Computed values

DFT-PBEsol predicts that LaHf₂Zn intermetallic in P4/mmm (remark: without LO-TO splitting) has a top zone-centre optical mode of 164 cm-1.

As measured, MoSi2 (I4/mmm) has a highest zone-centre phonon of 440 cm⁻¹ (Raman scattering). DFT-HSE06 predicts that molybdenum silicide (MoSi₂) in P4/mmm (remark: without LO-TO splitting) has a top zone-centre optical mode of 481 cm-1.

revTPSS predicts that rubidium gold sulfide (RbAuS) in Cmcm has a calculated bandgap energy of 2.09 eV.

DFT-HSE06 predicts that CdCl₂F₂Rb₂ in I4/mmm has a single-crystal elastic constant C13 of 10.27 GPa, a single-crystal elastic constant C33 of 34.48 GPa, a single-crystal elastic constant C44 of 6.78 GPa, a ν_VRH of 0.286, a v_L (polycrystal) of 3.282 km/s and a polycrystalline transverse sound velocity of 1.798 km/s.

optB86b-vdW predicts that La2FeCoO6 in R-3 has a maximum site-projected spin moment of 3.581 μ_B.

DFT-HSE06 gives TiGaAl₂ intermetallic in I4/mmm a calculated bandgap energy of 0.00 eV.

HISS gives S₂Te₄Ti₃ in P3m1 a density of electronic states g(E) within roughly 0.2 eV on either side of the Fermi level of 0.180 states/eV per atom.

Experiment gives Re (P63/mmc) a C33 of 682.7 GPa (single crystal, 300 K), a C44 of 162.5 GPa (single crystal, 300 K), a Poisson's ratio of 0.29 (single crystal, Hill average of measured single-crystal constants), a longitudinal speed of sound of 5.3 km/s, a transverse speed of sound of 2.89 km/s (ultrasonic) and a Debye temperature of 429 K. DFT-r2SCAN gives hcp Re in P63/mmc a single-crystal elastic constant C33 of 702.5 GPa, a single-crystal elastic constant C44 of 165.6 GPa, a ν_VRH of 0.303, a v_L (polycrystal) of 5.501 km/s, a polycrystalline transverse sound velocity of 2.925 km/s and a Θ_D (elastic) of 397.1 K.

DFT-PBEsol gives Hf4TaW3Si4 in I-42m (-2.25% biaxial strain in the (001) plane) an a-axis lattice constant of 5.175 angstrom, a lattice parameter c of 14.51 angstrom, a D_calc of 13.32 g/cm3, a mean NN distance of 2.634 angstrom, a shortest Hf–neighbor distance in the first coordination shell of 2.677 angstrom and a longest Hf bond length in the first coordination shell of 2.719 angstrom.

DFT-HSE06 predicts that rubidium tin zinc telluride (Rb₂SnZn₂Te₄) in C2/m has a calculated minimum vertical band gap of 1.423 eV.

r²SCAN+SOC predicts that Nb4MoC2N3 in P-6m2 has a V/N of 10.9 Å³/atom.

HISS predicts that Mg4STeSe2 in Amm2 has a V/N of 26.9 Å³/atom.